First-principles data

Within r2SCAN, the (100) facet of Na-Pt-Zn compound NaPt2Zn4 (P4_2/mnm) is found to have a ΔE_ads of undissociated H2 at the r²SCAN level of -0.07 eV. Within r2SCAN, the (111) facet of Hf-Ta-Pd compound HfTaPd6 (P4/mmm) is found to have a work function of 4.4 eV. the hafnium telluride HfTe3 (P2_1/m) (compare: mixture) was studied in RPBE, where its RPBE equilibrium volume equals 37.22 Å³ per atom and its E_form (GGA-RPBE) equals -0.600 eV per atom. Within r2SCAN+U, ordered Ca3Fe2Zr2Ge0.25Si0.75O12 (I-4) is found to have a theoretical band gap of 3.3 eV. the zirconium ruthenium antimonide Zr5RuSb2 (I4/mcm) was studied in PBEsol, where its volume per atom equals 21 Å³ per atom. CdSc2Se4 (Fd-3m) was studied in r2SCAN, where its modulus of elasticity in shear equals 22 GPa and its E equals 59 GPa. Within an estimate of Ce³⁺'s light (PBEsol ΔSCF and a learned potential's force constants), the lithium barium sulfide Li2BaS2 (P-3m1) is found to have a predicted Stokes shift ΔS of the Ce³⁺ activator of 0.26 eV and an estimated bandwidth of each component of the Ce³⁺ emission doublet at 300 K of 200 meV. AgHg2GaSe4 (I-42m) was studied in r2SCAN+rVV10, where its volume per atom equals 27 Å³ per atom. Within r2SCAN, the Sr-Cu-Al compound SrCu2Al9 (I4_1/amd) is found to have a charge-current spin polarization Pj (majority spin positive) of 0.00 %, a min. plasma freq. over all directions of 3.75 eV, a maximum plasma frequency over all directions of 5.51 eV, a resistivity–MFP product of 16.3 10⁻¹⁶ Ω m², a product of bulk resistivity and mean free path along the most favourable axis of 11.0 10⁻¹⁶ Ω m² and a resistivity scaling figure of merit ρ0 × λ (worst axis) of 21.5 10⁻¹⁶ Ω m². the zinc scandium gallium oxide Zn8ScGa15O32 (R-3m) was studied in r2SCANh, where its total magnetic moment per atom equals 0.0 μB per atom. Cr on Si's site in Zn2SiO4 (R-3) was studied in the study of a defect (r2SCAN, along one configuration coordinate), where its FWHM of the defect emission band at 300 K equals 0.71 eV and its defect Huang-Rhys factor S equals 10.0. YHfN2 (R-3m) was studied in r2SCAN, where its modulus of elasticity in shear equals 164 GPa and its E equals 396 GPa. The (10-11) surface of Sc2Co3Al (R-3m) was studied in r2SCAN+rVV10, where its surface energy σ equals 2.2 J/m². The (301) facet of Ti-Pt compound TiPt8 (I4/mmm) was studied in the study of adsorption in BEEF-vdW (on RPBE's structures), where its BEEF-vdW error estimate for E_ads(H) equals 0.07 eV, its BEEF-vdW error estimate for E_ads(S) equals 0.24 eV and its BEEF-vdW ensemble standard deviation of E_ads(H) − E_ads(S) equals 0.23 eV. MgZn2Te3 (Cc) was studied in r2SCAN, over all directions, where its me* equals 0.16 m₀. Zn16GeSi7O32 (Cm) was studied in r2SCANh, where its volume per atom equals 12 Å³ per atom.